First-principles data

orthorhombic Gd₂Si₂O₇ (Pnma, no. 62)
functional: hybrid DFT (HSE06)
theoretical smallest direct gap: 6.87 eV

rhombohedral LaGaTe₂ (R3̄m, no. 166)
functional: hybrid DFT (HSE06)
theoretical smallest direct gap: 1.90 eV
theoretical energy gap including spin-orbit interaction: 0.81 eV

trigonal Mg₂VO₃ (P3̄m1, no. 164)
functional: hybrid DFT (HSE06)
theoretical smallest direct gap: 3.41 eV
density ρ: 4.31 g/cm³
energy relative to the most stable decomposition products: -5 meV atom⁻¹

RbTiWO5F (Ima2)
functional: hybrid DFT (HSE06)
theoretical smallest direct gap: 4.60 eV
theoretical energy gap including spin-orbit interaction: 4.34 eV

rhombohedral Sr₃LaNb₃O₁₂ (R3, no. 146)
functional: hybrid DFT (HSE06)
theoretical smallest direct gap: 4.88 eV

rhombohedral AgTaO₃ (R3̄c, no. 167)
functional: hybrid DFT (HSE06)
theoretical smallest direct gap: 3.55 eV

Mn2Mo3O8 (P63mc)
functional: hybrid DFT (HSE06)
theoretical smallest direct gap: 2.46 eV

monoclinic YSb₃Te₆ (P2₁/m, no. 11)
functional: hybrid DFT (HSE06)
theoretical smallest direct gap: 0.80 eV
theoretical energy gap including spin-orbit interaction: 0.51 eV

triclinic ordered Ga₀.₅Al₁.₅O₃ (P1̄, no. 2)
functional: hybrid DFT (HSE06)
theoretical smallest direct gap: 5.94 eV
experimental value: Ga0.5Al1.5O3 (alloy, R-3c): band gap = 7.88 eV (film, XPS energy-loss onset)

orthorhombic SiS (Cmcm, no. 63)
functional: hybrid DFT (HSE06)
theoretical smallest direct gap: 0.97 eV
density ρ: 1.96 g/cm³
energy relative to the most stable decomposition products: 91 meV atom⁻¹
experimental value: SiS (phase not stated): density = 1.85 g/cm³

trigonal In₅As₃Se₃ (P31m, no. 157)
functional: hybrid DFT (HSE06)
theoretical smallest direct gap: 1.12 eV
theoretical energy gap including spin-orbit interaction: 0.99 eV

orthorhombic LuAgSe₂ (P2₁2₁2₁, no. 19)
functional: hybrid DFT (HSE06)
theoretical smallest direct gap: 2.01 eV

tetragonal Cu₂CdSiSe₄ (I4̄2m, no. 121)
functional: r2SCAN+rVV10
theoretical smallest direct gap: 0.76 eV

trigonal In₂TeO₆ (P321, no. 150)
functional: hybrid DFT (HSE06)
theoretical smallest direct gap: 3.09 eV
theoretical energy gap including spin-orbit interaction: 3.09 eV

monoclinic Be₂Sn₂AsP₃ (C2, no. 5)
functional: hybrid DFT (HSE06)
theoretical smallest direct gap: 1.61 eV
theoretical energy gap including spin-orbit interaction: 1.44 eV

orthorhombic Cs₂MnS₂ (Ibam, no. 72)
functional: hybrid DFT (HSE06)
theoretical smallest direct gap: 3.75 eV

tetragonal ordered Rb₀.₇₅Na₀.₂₅O₂ (I4̄2m, no. 121)
functional: hybrid DFT (HSE06)
theoretical smallest direct gap: 2.58 eV

tetragonal CdBeS₂ (I4̄2d, no. 122)
functional: hybrid DFT (HSE06)
theoretical smallest direct gap: 3.53 eV
theoretical energy gap including spin-orbit interaction: 3.52 eV

sulvanite Cu₃NbSe₄ (P4̄3m, no. 215)
functional: hybrid DFT (HSE06)
theoretical smallest direct gap: 2.74 eV
experimental value: smallest direct gap = 2.45 eV (powder, optical absorption)

trigonal Gd₂SnI₂ (P3̄m1, no. 164)
functional: hybrid DFT (HSE06)
theoretical smallest direct gap: 0.71 eV

triclinic Y₄Zr₃O₁₂ (P1̄, no. 2)
functional: hybrid DFT (HSE06)
theoretical smallest direct gap: 6.01 eV
density ρ: 5.45 g/cm³
energy relative to the most stable decomposition products: -14 meV atom⁻¹

tetragonal ordered Cd₀.₂Zn₀.₈Se (I4̄, no. 82)
functional: hybrid DFT (HSE06)
theoretical smallest direct gap: 2.23 eV
experimental value: Cd0.2Zn0.8Se (alloy, zincblende, F-43m): band gap = 2.37 eV (film, 300 K, spectroscopic ellipsometry)

rock-salt BaO (Fm-3m)
functional: hybrid DFT (HSE06)
theoretical smallest direct gap: 3.27 eV
theoretical energy gap including spin-orbit interaction: 3.23 eV
experimental value: smallest direct gap = 3.98 eV (NaCl type, single crystal, 2 K, direct gap at X point), band gap = 4.0 eV (rocksalt)

rhombohedral AlNbO₃ (R3̄, no. 148)
functional: hybrid DFT (HSE06)
theoretical smallest direct gap: 0.82 eV